Within HSE06, with the vacuum from r2SCAN+rVV10, the (110) surface of GeS2-II is found to have an ionisation energy by HSE06 of 7.00 eV and an electron affinity by HSE06 at the most stable face of 3.43 eV.
Within r2SCAN+U, Vac_O^{0} in RbCoO2 in I-42d is found to have a change of the net moment by a vacancy of 0.00 μB.
Within r2SCAN+rVV10, InOF in Pbcm is found to have a net magnetic moment of 0.00 μB per atom.
Within PBEsol, SiC: 4H-SiC with 1 B and 1 N added, and 1 C removed, structure e6f5fa is found to have an energy from the start of -1.13 eV.
Ba3WO6 in Fm-3m was studied in r2SCAN, where its volume equals 17.3 Å³ per atom.
Pr2SnO2S3 in Pnma was studied in HSE06, where its formation energy equals -2.15 eV per atom.
Mn2TeI2 in P-3m1 was studied in r2SCAN+rVV10, where its density equals 5.49 g/cm³ and its cohesive energy equals 3.16 eV/atom.
Within r2SCAN, Sr2AlSbO6 in Fm-3m is found to have a density of 5.94 g/cm³, an energy above competing phases of -28 meV/atom and a cohesive energy of 5.46 eV/atom.
Pt6Tl2P in I4/mmm was studied in r2SCAN, where its net magnetic moment equals 0.00 μB per atom.
GaSb incorporating 40% AlSb and 10^19.33 germanium atoms per cm³, grown at 700 °C with anion share 0 under a hydrogen pressure of 10^−3 bar and subsequently heat-treated at 350 °C was studied in HSE (33% exact exchange) defect energies in mass action (remark: in holes, at the solubility limit), where its log10 of the doping limit per cm³ equals 20.09.
Within r2SCAN, AlN, doped with 10^16 cm⁻³ Mg, grown at 960 °C with anion share 1 is found to have a Fermi level at 300 K of 0.282 eV, an acceptor level of 0.309 eV and a supersaturation of -0.922 eV.
Within r2SCAN, Pt2PbSn in P-6m2 is found to have a net magnetic moment of 0.00 μB per atom.
The (10-10) surface of ZnSc2Ga2O7 in P63mc was studied in r2SCAN, where its ionization potential equals 6.01 eV.
Within r2SCAN, TlZnF3 in Pm-3m is found to have a formation energy of -2.35 eV per atom.
alpha-AgGaO2 in R-3m was studied in r2SCAN, where its bulk modulus equals 160 GPa. Experiment gives AgGaO2 (R-3m) a bulk modulus of 169 GPa (3-layer polytype, powder, synchrotron XRD to 9.7 GPa).
TaO(PO4) in Cmcm was studied in r2SCAN, where its formation energy equals -2.81 eV per atom.
Within r2SCAN, TbTh2Al6 in P6/mmm is found to have a volume of 22.4 Å³ per atom.
Within r2SCAN, InAlO3 in R3m is found to have a density of 5.80 g/cm³, an energy above competing phases of 44 meV/atom and a cohesive energy of 5.44 eV/atom.
Within r2SCAN+U, NaNi3O6 in C2/m is found to have a formation energy of -1.04 eV per atom.
Within HSE06, MgIn2Se4 in I-4 is found to have a calculated least direct gap of 2.30 eV.
Within r2SCAN, Pd2Pt4Si3 in C2/m is found to have a density of 12.90 g/cm³, an energy above competing phases of 23 meV/atom, a cohesive energy of 5.71 eV/atom and a states at Fermi level of 0.27 per eV per atom.
Within r2SCAN+rVV10, the (011) surface of BaLaRh2Si2 in Pmma is found to have a surface energy of 0.11 J/m².
AlN grown at 1100 °C with anion share 1, incorporating 5% GaN and 10^15.6 magnesium atoms per cm³ was studied in HSE (33% exact exchange), where its acceptor level equals 0.886 eV.
Within PBE, the H2N–Si(O)–O–Si–OH dimer on a surface strained by +1% is found to have an ionisation energy of 4.40 eV.
Within r2SCAN+rVV10, Tl2GaAlTe4 in I-42m is found to have a formation energy of -0.49 eV per atom.
Within r2SCAN, Eu2YO4Br in R-3m is found to have a calculated least direct gap of 0.41 eV.
Within RPBE, the (110) surface of Heusler Co2ZnGe is found to have an adsorption energy of C by RPBE of 2.17 eV, an adsorption energy of CH3 by RPBE of 0.98 eV and an adsorption energy of C less that of CH3 by RPBE of 1.19 eV.
Within PBEsol, Si: the Si(001) surface with 1 C, 2 Ge and 1 H added, structure f62fe6 is found to have an energy from the start of -1.61 eV.
Within HSE (25% exact exchange in Si, 33% in Ge) defect energies with mass action, gallium-doped silicon grown at 1200 °C with a dopant concentration of 10^19.6 cm⁻³ is found to have a log10 of the holes per cm³ of 19.60 and a supersaturation of -0.250 eV.
Within r2SCAN, LiCa3SbO6 in R-3c is found to have a calculated least direct gap of 4.79 eV.
ZrCuSn in Pnma was studied in r2SCAN, where its formation energy equals -0.43 eV per atom.
demartinite (K2SiF6) was studied in r2SCAN, where its density equals 2.95 g/cm³, its energy above competing phases equals -73 meV/atom and its cohesive energy equals 4.71 eV/atom. Measurements on K2SiF6 (hieratite, Fm-3m) find a density of 2.665 g/cm³.